DFT results

[LDA] As2LaPd2 (space group #139), under biaxial strain of +1% in the (001) plane: average volume per atom = 18.7 A^3/atom
[r²SCAN+D4] LaGaO3 (lanthanum gallate) (space group #74), under biaxial strain of +1.5% in the (010) plane: average volume per atom = 11.9 A^3/atom [lab value: unstrained LaGaO3 (Pnma): volume = 11.78 Å³/atom (diffraction)]
[PET-MAD-S 1.6 (machine-learned potential)] Ga5PAs4 (space group R3m): average volume per atom = 22.3 A^3/atom
[PBE+D3(BJ)] InTe (space group R3m): average volume per atom = 35.2 A^3/atom [lab value: InTe (Fm-3m): volume = 29.22 Å³/atom (diffraction)]
[r²SCAN] CGe3 (space group #12), under biaxial strain of -2% in the (010) plane: average volume per atom = 16.3 A^3/atom
[r²SCAN] AlLa2O6Y (space group #12): average volume per atom = 13.0 A^3/atom
[GGA-PBE] CoCu2Sn (space group Pmmn): average volume per atom = 13.9 A^3/atom
[MACE-MPA-0 (machine-learned potential)] Ga4O8Sn (space group #12): average volume per atom = 12.0 A^3/atom
[PBE+D3(BJ)] SSnTe (space group #156), uniaxial [0001] strain of +2%: average volume per atom = 26.4 A^3/atom
[GGA-PBE] ordered Sc0.8In0.2N (space group #12), under biaxial strain of -1.6% in the (001) plane: average volume per atom = 11.6 A^3/atom
[vdW-DF] Nb2Mo2CN3 (space group P3m1): average volume per atom = 11.0 A^3/atom
[MACE-MPA-0 (machine-learned potential)] Cu2O5Zn3 (space group #160): average volume per atom = 12.1 A^3/atom
[GGA-PBE] HfZr2TiO8 (space group Cmmm), -3% biaxial strain in the (001) plane: average volume per atom = 11.9 A^3/atom
[r²SCAN] fluorite-type nickel disilicide, at 4.5 GPa: average volume per atom = 12.8 A^3/atom [lab value: NiSi2 (Fm-3m) at ambient pressure: volume = 13.17 Å³/atom (diffraction)]
[GFN1-xTB (tight binding)] rocksalt vanadium nitride: average volume per atom = 8.3 A^3/atom [lab value: volume = 8.79 Å³/atom (diffraction)]
[GGA-PBE] FeCoPdNi (space group P4mm): average volume per atom = 12.5 A^3/atom
[GGA-PBEsol] Al2Ga3InN6 (space group #8), uniaxial [010] strain of +2%: average volume per atom = 11.8 A^3/atom
[GGA-PBEsol] cubic boron arsenide (space group #216), at 3 GPa: average volume per atom = 13.3 A^3/atom [lab value: BAs (F-43m) at ambient pressure: volume = 13.63 Å³/atom (diffraction)]
[GGA-PBEsol] C4HfNbTa2 (space group #8): average volume per atom = 11.2 A^3/atom
[PBE+D3(BJ)] cubic lanthanum aluminate, uniaxial [110] strain of -3%: average volume per atom = 10.7 A^3/atom [lab value: unstrained LaAlO3 (Pm-3m): volume = 11.11 Å³/atom (diffraction)]
[PET-OMat-S (machine-learned potential)] ordered Mg0.5Zn0.5O (space group #156), under biaxial strain of -1% in the (0001) plane: average volume per atom = 12.2 A^3/atom
[GGA-PBE] KLiTa2O6 (space group Pmm2): average volume per atom = 12.9 A^3/atom
[LDA] Co2Ir (space group #164), uniaxial [0001] strain of -2.4% (remark: not the ground state): average volume per atom = 11.4 A^3/atom
[MS2] wurtzite cadmium telluride: average volume per atom = 34.2 A^3/atom [lab value: CdTe (F-43m): volume = 34.01 Å³/atom (diffraction)]
[PET-OMAD-S+D3(BJ) (machine-learned potential)] In2O3 (indium oxide) (space group #12), under biaxial strain of +2% in the (100) plane: average volume per atom = 13.3 A^3/atom [lab value: unstrained In2O3 (R-3c): volume = 12.61 Å³/atom (diffraction)]
[PET-OMat-S (machine-learned potential)] Al3Sb2P (space group I-4m2): average volume per atom = 26.8 A^3/atom
[GGA-PBEsol] CoNi2PdSi8 (space group #8): average volume per atom = 13.5 A^3/atom
[PBE+U] Cu3Mn2Na8O10 (space group #8): average volume per atom = 13.9 A^3/atom
[GGA-PBEsol] ScGaAl2N4 (space group Cm): average volume per atom = 11.6 A^3/atom
[r²SCAN] GaN2Y (space group #156): average volume per atom = 14.8 A^3/atom
[r²SCAN] BaO8P2Sn (space group #12): average volume per atom = 14.2 A^3/atom [lab value: volume = 14.13 Å³/atom (293 K, diffraction)]
[GFN1-xTB (tight binding)] Br4Cu5F (space group #139), at 9 GPa: average volume per atom = 17.5 A^3/atom